Calculated properties

Calculations on rock salt NaCl [Fm-3m] with revPBE+D3 yield a theoretical band gap of 5.5 eV. In the lab, it shows a band gap of 8.5 eV (rock-salt, approximate).
Calculations on stannite Cu2ZnGeSe4 with DFT-LDA yield a lattice constant a of 5.497 Å and a lattice constant c of 10.961 Å. As measured, it has a = 5.61 Å (reported as stannite, Cu/Zn disorder likely, X-ray diffraction).
Calculations on YRh2 [Fd-3m] with rVV10 yield a volume of 18 Å³ per atom. When it is measured, the volume is 17.56 Å³/atom (diffraction).
Calculations on fluorite ThO2 with SCAN yield an elastic constant C33 of 376 GPa, an elastic constant C44 of 79.9 GPa and an elastic constant C66 of 79.9 GPa. Measurements on ThO2 (Fm-3m) find a C44 of 79 GPa (fluorite, single crystal, 298 K).
With LAK, we obtain for wurtz-stannite AgCd2GaS4 a lattice constant a of 8.333 Å, a lattice constant b of 7.026 Å and a lattice constant c of 6.733 Å. Experiment gives it a = 8.139, b = 6.939, c = 6.601 Å (293 K, diffraction, on the paper's own axes).
With r2SCAN+rVV10, we obtain for colquiriite LiCaAlF6 a volume of 11 Å³ per atom. In the lab, LiCaAlF6 (P-31c) shows a volume of 11.63 Å³/atom (diffraction).
Calculations on nantokite (CuCl) with BEEF-vdW (remark: without LO-TO splitting) yield a top optical phonon of 109 cm⁻¹. Experiment gives CuCl (F-43m) a highest zone-centre phonon of 173 cm⁻¹ (single crystal, 80 K, Raman).
With BEEF-vdW, we obtain for rock salt YSb a lattice constant a of 6.232 Å. Measurements on it find a = 6.163 Å (rock salt, powder XRD refinement).